compound	space group	case	functional	remark	result	measured
NiCo3	R-3m	-	MEAM (force field)	-	elastic modulus C44 79.32 GPa; ν (Hill average) 0.310; longitudinal wave velocity of the polycrystalline aggregate 6.029 km/s; polycrystalline transverse sound velocity 3.160 km/s; Debye temperature from elastic constants 473.0 K	-
Na2GeSe3	P21/c	-	hybrid DFT (HSE06)	-	lattice parameter along the a axis 7.199 angstrom; unit cell dimension b 16.33 angstrom; cell parameter along the c axis 6.090 angstrom; interaxial angle β in the conventional cell 113.5 degrees	a = 7.097, b = 16.068, c = 6.073 Å (X-ray diffraction, on the paper's own axes)
PtCo4Fe	P6/mmm	(10-10)-oriented surface, 10.4 Å thick	DFT (PBEsol)	-	avg. NN distance rNN 2.325 angstrom; film thickness (nucleus to nucleus) 8.986 angstrom; closest atom–atom distance 2.200 angstrom	-
AgAuZr2	P4mm	(110)-oriented surface, 7.4 Å thick	r2SCAN+SOC	-	theoretical bandgap 0.0 eV	-
FeV4Ge3	I4/mcm	(101)-oriented surface, 8.5 Å thick	DFT (r2SCAN)	doubtful	average DOS within approximately ±0.2 eV of the Fermi level 0.561 states/eV per atom; spin polarization near EF -6.89 %; highest spin moment of any atom 2.936 μB	-
Ru2ScLaO6	R3	-	MACE-MPA-0 (machine-learned potential)	-	elastic modulus C44 52.50 GPa; highest Gamma-point phonon wavenumber of the calculated cell 520.5 cm⁻¹; ν (Hill average) 0.363; longitudinal wave velocity of the polycrystalline aggregate 5.715 km/s; polycrystalline transverse sound velocity 2.648 km/s; Debye temperature from elastic constants 382.0 K	-
ZrHf2S4Te2	C2/m	freestanding sheet, 2 monolayers	HSE06+D3	-	valence band maximum below the vacuum level 5.4 eV	-
Hg2Ge2PAs3	C2	S substituting for As (site 2 of 2), 16.7% S	DFT (r2SCAN)	-	lattice parameter along the a axis 12.68 angstrom; unit cell dimension b 5.940 angstrom; cell parameter along the c axis 5.947 angstrom; ⟨d⟩ from the doped site to its 4 NNs 2.660 angstrom; relative variation of the volume per atom 1.443 %	-
CuNi4Y2As3	P-4m2	neutral As monovacancy (VAs) (4-fold site), supercell of 30 atoms	MS1	doubtful: the average over energy may be far from the value at the Fermi level itself, and can even change the other way	average DOS within approximately ±0.4 eV of the Fermi level 0.628 states/eV per atom	-
Ni3Nb	-	thin (0001)-oriented layer, ca. 13 Å thick, outermost niobium exchanged for vanadium	DFT (r2SCAN)	-	total magnetic moment per atom 0.1 μ_B/atom	-
HfCu2SSe2	C2/m	(001)-oriented surface, 19.9 Å thick	HISS	-	electron affinity 3.5 eV	-
ordered RhAsTe0.5Se0.5	P21	-	DFT (PBEsol)	-	K0 143 GPa	-
Sn2ZnNiPt2La3	Amm2	-	MACE-MPA-0 (machine-learned potential)	-	shear modulus (VRH average) 33.27 GPa; polycrystalline Young's modulus (Hill) 87.55 GPa; ν (Hill average) 0.316; longitudinal wave velocity of the polycrystalline aggregate 3.634 km/s; polycrystalline transverse sound velocity 1.885 km/s; Debye temperature from elastic constants 220.8 K	-
Zr2Cr3Si	P63/mmc	Ti substituting for Cr, 1 in 18	DFT (PBEsol)	-	energy of substitution 0.4 eV	-
CuAgO2	P21/c	(010)-oriented surface, 6.5 Å thick	hybrid DFT (HSE06)	-	theoretical bandgap 0.5 eV	-
Cu8Sb	I4/mmm	(110)-oriented surface, 11.0 Å thick	WC	-	average DOS within approximately ±0.2 eV of the Fermi level 0.314 states/eV per atom	-
Ti2FeSi2	C2/m	-	PET-OMat-S (machine-learned potential)	-	cell volume per atom 14 Å³ per atom	-
SnZnNb4C2	P-6m2	-	DFT (r2SCAN)	-	lattice parameter along the a axis 3.195 angstrom; cell parameter along the c axis 13.75 angstrom; density 7.921 g/cc; avg. NN distance rNN 2.367 angstrom; closest atom–atom distance 2.173 angstrom	-
ScYCSe	P63mc	(11-20)-oriented surface, 7.2 Å thick	DFT (r2SCAN)	-	electron affinity 2.7 eV	-
MoRuRhCo	Pmm2	-	hybrid DFT (HSE06)	-	cell volume per atom 13 Å³ per atom	-
Y6As5Bi	C2/m	(010)-oriented surface, 12.4 Å thick	DFT (PBEsol)	-	γ_surf 1.5 J m-2	-
Ca2HFBr2	P-4m2	-	optB88-vdW	-	elastic modulus C44 22.13 GPa; ν (Hill average) 0.225; longitudinal wave velocity of the polycrystalline aggregate 3.990 km/s; polycrystalline transverse sound velocity 2.377 km/s; Debye temperature from elastic constants 289.0 K	-
CaAgAsO4	I-4	(100) surface, 5.6 Å film	vdW-DF2	-	electron affinity 3.9 eV	-
UCuGa	P63/mmc	(10-10) surface, 11.9 Å film	DFT (PBEsol)	-	avg. NN distance rNN 2.641 angstrom; film thickness (nucleus to nucleus) 10.59 angstrom; closest atom–atom distance 2.527 angstrom	-